compound, space group, system, experiment, functional, remark, result
Cs3F2Cl, P-3m1, -, -, DFT (PBEsol), -, average electron effective mass 0.40 m₀
CsRb3Sr4Sb4, I4mm, -, -, PET-OMAD-S (machine-learned potential), -, bulk modulus B 16 GPa
ordered CoGa0.75Al0.25(110) slab, P4/mmm, 4.0 Å thick film, -, PBEsol+SOC, -, theoretical E_gap 0.00 eV
SrPdZnGa2, I-4m2, "V_Pd⁰ defect, 25-atom simulation cell", -, DFT (r2SCAN), -, average outward movement of the atoms coordinating the defect site 0.002 Å; displacement d_max of the most displaced host atom 0.234 Å
TiW2NbSe8, P-6m2, -, -, optB88-vdW, -, average DOS within approximately ±0.4 eV of the Fermi level 0.366 states/eV per atom
Ca2PF(100) slab, Pmmn, 9.6 Å thick film, -, TPSS, -, theoretical E_gap 0.00 eV
MnCu3O4, Fmmm, -, -, hybrid DFT (HSE06), -, magnetic moment 0.50 μB/atom
ZrSn2S6, P-31m, -, -, DFT (LDA), -, minimum optical phonon frequency ω_min at the Γ point (imaginary modes negative) -47.22 cm-1
HfZr4Zn3, P4/mmm, "Ti_Zr defect (next to 4 Hf, 4 Zn and 4 Zr), on 1 of 16 sublattice sites", -, DFT (r2SCAN), -, substitution energy E_sub 0.17 eV
Co2ZnGe, P4/mmm, "Ni_Co defect, on 1 of 16 sublattice sites", -, DFT (PBEsol), -, substitution energy E_sub -0.05 eV
α-nickel molybdate, C2/m, "Ga_Ni defect (site 1 of 2), on 1 of 4 sublattice sites", "undoped NiMoO4 (C2/m): optical gap 2.81 eV (powder, UV-Vis diffuse reflectance)", hybrid DFT (HSE06), -, theoretical max. energy gap near E_F 3.239 eV; theoretical gap between the highest occupied and lowest unoccupied levels 0.000 eV; net spin magnetization integrated over the cell 5 μB; max. atomic spin moment m_s 1.730 μB
La2Zn5Sn, P21/m, "Y_La defect (15-fold site), on 1 of 8 sublattice sites", -, rev-vdW-DF2, doubtful: it includes the strain energy of another functional's geometry, substitution energy E_sub 0.08 eV
GaAlSe3, -, "Sn substituting for Ga in a sheet, 1 in 6", -, DFT (PBEsol), -, net spin magnetization integrated over the cell 1 μB; max. atomic spin moment m_s 0.119 μB
melilite-type Ba2CoGe2O7, -, "H_i⁰ defect, 24-atom simulation cell", -, r2SCAN+rVV10, -, net spin magnetization integrated over the cell 5 μB; max. atomic spin moment m_s 2.531 μB
TaRhAl2, P4/mmm, "(110) surface, 4.1 Å film", -, SOGGA, -, theoretical E_gap 0.00 eV
CoAuIn, P3m1, -, -, DFT (r2SCAN), -, magnetic moment 0.46 μB/atom
Bi6S11I, Cm, two solute atoms far from each other, -, r2SCANh, doubtful: it includes the strain energy of another functional's geometry, binding energy E_b of the defect pair (negative for attraction) -0.529 eV
Ag2GaSnSe4, I-4, "V_Ag⁰ defect (site 2 of 2), 40-atom supercell, elemental reference states", -, PET-OMat-S (machine-learned potential), -, ΔE_f 0.03 eV
Ba4Sr2Ca3(100) slab, C2/m, 9.4 Å thick film, -, optB88-vdW, -, E_vac − E_F 2.39 eV
FePdNi4, C2/m, -, -, PBEsol+SOC, -, average DOS within approximately ±0.2 eV of the Fermi level 0.930 states/eV per atom; max. atomic spin moment m_s 2.831 μB; max. abs. orbital moment on a single atom 0.049 μB
HfN (hafnium mononitride), P63/mmc, -, HfN (Fm-3m): volume 11.53 Å³/atom (diffraction), CHGNet 0.3.0 (machine-learned potential), -, volume 11.7 Å^3/atom
ZrIr(001) slab, Cmcm, 4.3 Å thick film, -, hybrid DFT (HSE06), -, average DOS within approximately ±0.2 eV of the Fermi level 0.431 states/eV per atom
Ta2WMn, P4/mmm, -, -, MACE-MPA-0 (machine-learned potential), without LO-TO splitting, ω_max(Γ) 243 cm-1
TiTaAl(10-10) slab, P63/mmc, 7.9 Å thick film, -, hybrid DFT (HSE06), -, average DOS within approximately ±0.2 eV of the Fermi level 0.607 states/eV per atom
ordered Hf0.5Zr0.5MoO5, P-1, -, -, hybrid DFT (HSE06), doubtful: it relaxed to a cell whose proportions differ from the given one's by over 8%, enthalpy of mixing ΔH_mix from the C2/c end members ZrMoO5 and HfMoO5 -0.476 meV/atom
Ca2YCu4Ge4, C2/m, "Sr_Ca defect, on 1 of 6 sublattice sites", -, PET-OMat-S (machine-learned potential), -, substitution energy E_sub 0.52 eV
Nb3S, C2, -, -, hybrid DFT (HSE06), -, average DOS within approximately ±0.4 eV of the Fermi level 0.425 states/eV per atom
Hf3PdCu2Zn3, P-62m, -, -, DFT (r2SCAN), -, average DOS within approximately ±0.4 eV of the Fermi level 0.635 states/eV per atom
CaSnF6(001) slab, Fm-3m, 8.4 Å thick film, -, WC, doubtful: it includes the strain energy of another functional's geometry, surface formation energy 0.36 J m⁻²
Mg2Pb3S5, C2/m, "neutral Pb vacancy (site 2 of 2), 40-atom cell", -, hybrid DFT (HSE06), -, theoretical max. energy gap near E_F 0.724 eV; theoretical gap between the highest occupied and lowest unoccupied levels 0.000 eV
Ti2MoBi, P4/mmm, "V_Bi⁰ defect, 32-atom supercell, elemental reference states", -, MACE-MPA-0 (machine-learned potential), -, ΔE_f 0.80 eV
Al6BP7, R3m, "V_P⁰ defect (site 4 of 7), 56-atom supercell, elemental reference states", -, hybrid DFT (HSE06), doubtful: it includes the strain energy of another functional's geometry, ΔE_f 4.32 eV